Computed values

crystal & space group & theory & volume [Å³/atom] & experiment \\
\hline
Na2LaRuO6 & Fm-3m, No. 225 & MACE-MPA-0 (machine-learned potential) & 15.3 & - \\
CaBeSbH & P3m1, trigonal & r²SCAN+SOC & 17.4 & - \\
Pb$_{3}$CdTe$_{4}$ & R-3m, rhombohedral & r²SCAN+rVV10 & 32.4 & - \\
LaTaO$_{4}$ & P-4m2, tetragonal & r2SCAN & 12.5 & LaTaO4 (Cmc21): volume 13.63 Å³/atom (diffraction) \\
Cs6AgAuO2 & P-6m2 & PBEsol & 37.2 & - \\
CsUZrTe$_{5}$ & Pmma, orthorhombic & PBEsol & 33.1 & volume 34.21 Å³/atom (153 K, diffraction) \\
Mg3MoO6 & R3 & MS2 & 10.4 & - \\
La$_{2}$Ir$_{4}$GaSn$_{3}$ & P-4m2, tetragonal & HSE06 & 21.1 & - \\